| Formula | Space group | Case | Method | Remark | Mean atomic volume [Å³ per atom] | observed |
|---|---|---|---|---|---|---|
| OsP₄Si₄ | P1 | - | vdW-DF2 | - | 18.3 | - |
| CaClI | C2/m | - | HSE06+D3 | - | 35.9 | - |
| BaP₂S₈Ti | P3̄ | - | PET-OMat-S+D3(BJ) (machine-learned potential) | - | 21.0 | - |
| Al₅As₂InN₄ | R3 | +1.6% equibiaxial strain in (0001) | PET-OMAD-S (machine-learned potential) | - | 16.2 | - |
| Ag₂HgS₂Se₂Sn | Fmm2 | -1.2% equibiaxial strain in (001) | r²SCAN | - | 26.2 | - |
| Pb₃Se₂Sn₂Te₃ | R3m | uniaxially strained by -1.6% along [11̄00] | MACE-MPA-0 (machine-learned potential) | - | 32.1 | - |
| ZrTi2Se6 | P-3m1 | -3.6% uniaxial strain along [1-100] | rVV10 | - | 23.1 | - |
| PtCu4 | I4/m | - | r²SCAN | - | 12.3 | - |
| FInO | P2₁/c | - | GGA-PBEsol | - | 12.7 | FInO (Fddd): volume 12.48 Å³/atom (diffraction) |
| CrMoNi8 | P4/m | - | HSE | - | 10.8 | - |
| rock-salt SSc | - | uniaxially strained by +2.4% along [110] | HSEsol | - | 17.1 | unstrained SSc (Fm-3m): volume 17.23 Å³/atom (diffraction) |
| Fe₅Ni | P4/mmm | - | PET-OMat-S (machine-learned potential) | not the ground state | 11.6 | - |
| PdSn2 | Fm-3m | -3% uniaxial strain along [001] | MS0 | - | 21.9 | unstrained PdSn2 (I41/acd): volume 21.37 Å³/atom (diffraction) |
| HfN₄Nb₂V | P3m1 | - | DFT-LDA | - | 10.1 | - |
| rock-salt SeSn | Fm3̄m | uniaxially strained by +2.4% along [110] | BEEF-vdW | - | 29.0 | unstrained SeSn (Fm-3m): volume 27.27 Å³/atom (diffraction) |
| Al2SeS | P2/m | - | DFT-LDA | - | 22.5 | - |
| Ir₂MoTi₃ | Cmmm | -1% equibiaxial strain in (001) | OFR2 | - | 14.7 | - |
| AlAs₂Ga₂N | Imm2 | uniaxially strained by +1.5% along [100] | r2SCAN+D3(BJ)-ATM | - | 18.0 | - |
| AlCd₃O₆Sc | R3m | at 12 gigapascals | r²SCAN | - | 12.4 | - |
| Pt₃Rh | P4/mmm | - | r²SCAN | - | 14.9 | - |
| Au₂GaMn | Fm3̄m | uniaxially strained by +1.2% along [110] | MACE-MPA-0 (machine-learned potential) | - | 16.8 | - |
| AlO₂Rb | I4̄2d | - | mBEEF | - | 15.7 | AlO2Rb (Fd-3m): volume 15.47 Å³/atom (diffraction) |
| AuBaO₂ | C2/m | - | HSE03 | - | 23.3 | - |
| Ga₃In₂N₃Sb₂ | R3m | - | MACE-MPA-0 (machine-learned potential) | - | 18.8 | - |